First-principles data

Formula  Symmetry  Theory  Remark  Formation energy [eV per atom]  observed
MnPt5 intermetallic  Cmmm  vdW-DF  doubtful: it includes the strain energy of another functional's geometry  -0.24  -
As4CsH4Rb3  P1  DFT-HSE06  -  -0.32  -
SrCO3  R3m  SevenNet-0 (machine-learned potential)  -  -2.31  SrCO3 (Pnma): formation enthalpy = -1220.1 kJ/mol (298 K)
strontium titanium antimonide SrTiSb  I4/mmm  MACE-MPA-0 (machine-learned potential)  -  -0.58  -
hafnium palladium silicide HfPdSi  Pnma  DFT-r2SCAN  -  -0.99  -
Ca4PtPd intermetallic  C2/m  PET-OMat-S (machine-learned potential)  -  -0.52  -
Pb3Se2Te4Zn3  P1  optB88-vdW  -  -0.27  -
PSbZn  I2_12_12_1  DFT (LDA)  -  0.00  -
Hg3I3N  Pm  DFT-PBEsol  -  -0.01  -
Ba6In2NO  Fm-3m  DFT-HSE06  -  -0.83  -
antifluorite Na2S  -  vdW-DF-C09  -  -1.24  formation enthalpy = -89.8 kcal/mol (291 K)
A15 Mo3Si  -  DFT-r2SCAN  -  -0.33  formation enthalpy = -118.4 kJ/mol (298 K, thermochemical tables)
Hg3MgS3Se  R3m  GAM  -  -0.24  -
Mg2Zn2SSe3  Pmm2  DFT-PBEsol  -  -0.97  -
Sr2AgZn intermetallic  Amm2  DFT-HSE06  -  -0.22  -
S2Se2Sn7Te3  C2/m  optB88-vdW  doubtful: it includes the strain energy of another functional's geometry  -0.42  -